Simulation summary

* MoN in P63/mmc, +1% uniaxial strain along [0001]: DFT-HSE06 min. optical phonon freq. at Γ (imag. as negative) 119.3 cm-1
* Ca2InSbO6 in C2/m, +0.8% biaxial strain in the (100) plane: DFT-HSE06 calculated minimum vertical band gap 3.924 eV; vs experiment: unstrained Ca2InSbO6 (P21/c): band gap 4.5 eV (powder, diffuse reflectance)